With HSE06, we obtain for the aluminum vanadium oxide AlV<sub>3</sub>O<sub>9</sub> (C2/c, no. 15) an average volume per atom of 14.7 Å³ per atom. Calculations on TbRh2Ge2 (I4/mmm) with r²SCAN yield an average volume per atom of 17.4 Å³ per atom. In the lab, it shows a volume of 17.43 Å³/atom (diffraction). Calculations on C15 ScIr<sub>2</sub> with r²SCAN yield an average volume per atom of 16.6 Å³ per atom. As measured, it has a volume of 16.53 Å³/atom (diffraction). Calculations on the manganese vanadium telluride MnVTe<sub>3</sub> (P2<sub>1</sub>/m, no. 11) with r²SCAN yield an average volume per atom of 25.9 Å³ per atom. Calculations on the rubidium manganese fluoride Rb<sub>2</sub>MnF<sub>5</sub> (P4/mmm, no. 123) with r²SCAN+U yield an average volume per atom of 18.9 Å³ per atom. With r²SCAN, we obtain for the gadolinium cobalt nickel boride GdCo<sub>2</sub>Ni<sub>2</sub>B (Cmm2, no. 35) an average volume per atom of 12.3 Å³ per atom. With r²SCAN, we obtain for zircon-type ScAsO4 (I41/amd) an average volume per atom of 11.5 Å³ per atom. Calculations on the niobium iron silicide Nb<sub>4</sub>Fe<sub>4</sub>Si<sub>7</sub> (I4/mmm, no. 139) with r²SCAN yield an average volume per atom of 13.2 Å³ per atom. With r²SCAN, we obtain for the calcium molybdenum boride CaMoB<sub>3</sub> (P2<sub>1</sub>/m, no. 11) an average volume per atom of 11.5 Å³ per atom. With r²SCAN+rVV10, we obtain for In<sub>5</sub>As<sub>3</sub>S<sub>3</sub> (Pmm2, no. 25) an average volume per atom of 28.0 Å³ per atom. With SCAN, we obtain for the barium magnesium telluride Ba<sub>2</sub>MgTe<sub>3</sub> (Pnma, no. 62) an average volume per atom of 37.8 Å³ per atom. With r²SCAN, we obtain for Mn2ZnGa (P4/mmm) an average volume per atom of 14.2 Å³ per atom. Calculations on ScZr3N4 (Pm-3m) with r²SCAN yield an average volume per atom of 11.9 Å³ per atom. Calculations on the scandium fluoride ScF<sub>3</sub> (Pm-3m, no. 221) with r²SCAN yield an average volume per atom of 16.4 Å³ per atom. In experiments on it, the volume is 16.15 Å³/atom (300 K, diffraction). With r²SCAN, we obtain for TaW3 (Fm-3m) an average volume per atom of 16.3 Å³ per atom. Calculations on Na2Sb4O7 (C2/c) with r²SCAN yield an average volume per atom of 18.3 Å³ per atom. As measured, it has a volume of 17.61 Å³/atom (diffraction). With r²SCAN, we obtain for NaLiS (P4/nmm) an average volume per atom of 17.4 Å³ per atom. With r²SCAN+rVV10, we obtain for Ba2GaSbS5 (Pnma) an average volume per atom of 26.8 Å³ per atom. With r²SCAN, we obtain for Ba6Y2Al4O15 (P2/c) an average volume per atom of 15.7 Å³ per atom. Calculations on the Mn-Fe-Ga compound Mn<sub>2</sub>Fe<sub>3</sub>Ga<sub>3</sub> (C2/m, no. 12) with r²SCAN yield an average volume per atom of 13.1 Å³ per atom. Calculations on spinel MgCr<sub>2</sub>O<sub>4</sub> with HSE06 yield an average volume per atom of 10.3 Å³ per atom. Experimentally, it has a volume of 10.32 Å³/atom (293 K, diffraction). Calculations on Li2MnSiS4 (I-4) with HSE06 yield an average volume per atom of 20.2 Å³ per atom. Calculations on the bismuth indium telluride BiInTe (P3m1, no. 156) with r²SCAN+rVV10 yield an average volume per atom of 36.2 Å³ per atom. With r²SCAN, we obtain for the niobium vanadium phosphide NbV<sub>2</sub>P (P4<sub>2</sub>/n, no. 86) an average volume per atom of 14.0 Å³ per atom. Calculations on BaBe2Si2O7 (Pmn21) with r²SCAN yield an average volume per atom of 11.2 Å³ per atom. In experiments on it, the volume is 11.16 Å³/atom (293 K, diffraction). Calculations on CuGeSiP<sub>3</sub> (Cc, no. 9) with r²SCAN yield an average volume per atom of 18.5 Å³ per atom. With r²SCAN, we obtain for the Mg-Au-Ga compound MgAu<sub>3</sub>Ga<sub>2</sub> (P-3m1, no. 164) an average volume per atom of 17.2 Å³ per atom. Calculations on the Sc-Co-Al compound Sc<sub>3</sub>Co<sub>2</sub>Al<sub>9</sub> (Immm, no. 71) with r²SCAN yield an average volume per atom of 16.3 Å³ per atom. With HSE06, we obtain for chalcopyrite LiInTe2 (I-42d) an average volume per atom of 33.1 Å³ per atom. With rev-vdW-DF2, we obtain for Bi<sub>4</sub>SiTe<sub>7</sub> (P-3m1, no. 164) an average volume per atom of 33.0 Å³ per atom. With r²SCAN, we obtain for ScHfSi2 (Amm2) an average volume per atom of 17.4 Å³ per atom. Calculations on the barium aluminum sulfide BaAl<sub>4</sub>S<sub>7</sub> (Pmn2<sub>1</sub>, no. 31) with r²SCAN yield an average volume per atom of 23.0 Å³ per atom. In experiments on it, the volume is 22.61 Å³/atom (293 K, diffraction).